We ran PBE on hexagonal FeReAs (#189) and found that its DOS within ~0.4 eV of E_F is 0.790 states/eV per atom, its spin polarisation of the electronic states near the Fermi level is 5.38 % and its largest single-site spin moment (m_max) is 0.367 Bohr magnetons. We ran PET-MAD-S 1.6 (machine-learned potential) on a (1 0 0)-oriented tetragonal ordered Cd0.2Zn0.8Se surface (#119) (6.2 Å film) and found that its surface energy σ is 0.45 J/m². We ran PBEsol on triclinic MgCaGe4O10 (#1) and found that its cell volume per atom is 11.0 Å^3/atom. We ran MACE-MPA-0 (machine-learned potential) on neutral La_i in monoclinic Nb2YLaO8 (#5) (24-atom cell, from the pure elements) and found that its formation enthalpy is 2.65 eV. We ran PBEsol on a (001) film of Mo (about 8 Å thick) and found that its DOS within ~0.2 eV of E_F is 1.379 states/eV per atom. We ran PBE on the (10-10) surface of TiNb2CN2 (P-3m1) (10.7 Å film) and found that its DOS within ~0.2 eV of E_F is 0.419 states/eV per atom. We ran r2SCAN+rVV10 on a sheet of Sb4Se3Te3 (P2/m) (1 layer) and found that its computed minimum direct band gap is 0.658 eV. When a (1 0 0)-oriented Cu2Sb-type manganese aluminum germanide surface (5.8 Å film) is calculated with PBEsol, the surface energy σ is 1.69 J/m². We ran LAK on the (100) surface of In3AsSb2 (I-4m2) (4.5 Å film) and found that its electron affinity (EA) is 3.73 eV. We ran r2SCAN on Bi_Te (site 2 of 2) in trigonal Zn3STe2 (#156) (25% Bi) and found that its computed E_LUMO − E_HOMO is 0.000 eV. Measurements on Ti5Ge3 (P63/mcm) find a = 7.556, c = 5.223 Å (polycrystal, powder XRD). When hexagonal Ti5Ge3 (#193) is calculated with PBEsol, the lattice parameter a is 7.498 Å and the cell length c is 5.146 Å. When a (0001)-oriented α-lithium antimonide surface (4.2 Å film) is calculated with PBE, the average nearest-neighbor distance is 2.612 Å, the slab thickness between the outermost nuclei is 2.523 Å and the minimum nearest-neighbour distance is 2.523 Å. When neutral Li_i in graphite (carbon) (#194) (48-atom cell, from the pure elements) is calculated with PET-OMAD-S (machine-learned potential) (remark: doubtful: it includes the strain energy of another functional's geometry), the formation enthalpy is -0.52 eV. When a (0 0 1)-oriented face-centered cubic lithium surface (17.2 Å film) is calculated with PBEsol, the surface energy σ is 0.52 J/m². In the lab, Mg3Au (P63/mmc) shows a volume of 19.72 Å³/atom (diffraction). When hexagonal Mg3Au (#194) is calculated with EAM (force field), the cell volume per atom is 20.6 Å^3/atom. We ran rigid-ion Morse (force field) on a (1 0 0)-oriented tetragonal lithium calcium germanate surface (#121) (7.7 Å film) and found that its surface energy σ is 1.18 J/m². We ran PBE on a two-dimensional crystal of gallium selenide and found that its ionization potential is 5.82 eV. When a (1 1 0)-oriented B2 ruthenium monosilicide surface (12.4 Å film) is calculated with PBE, the DOS within ~0.2 eV of E_F is 0.279 states/eV per atom. We ran AM05 on the (10-10) surface of NbTiN2 (P-3m1) (7.6 Å film) and found that its work function is 3.61 eV. We ran r2SCAN on the (100) surface of orthorhombic PtSi (Pnma) (11.2 Å film) and found that its DOS within ~0.2 eV of E_F is 0.237 states/eV per atom. We ran PBE on hexagonal Zn3Au7Cu2 (#189) and found that its computed energy band gap is 0.00 eV. We ran PBEsol on rhombohedral GaInNSb (#160) and found that its cell volume per atom is 21.4 Å^3/atom. When monoclinic ordered Ge0.125Si0.875 (#6) is calculated with PBE, the lattice parameter a is 6.401 Å, the cell length b is 3.873 Å and the cell length c is 6.708 Å. When a (1 0 0)-oriented tetragonal Ga3Co surface (#136) (6.3 Å film) is calculated with PBE, the work function is 4.22 eV.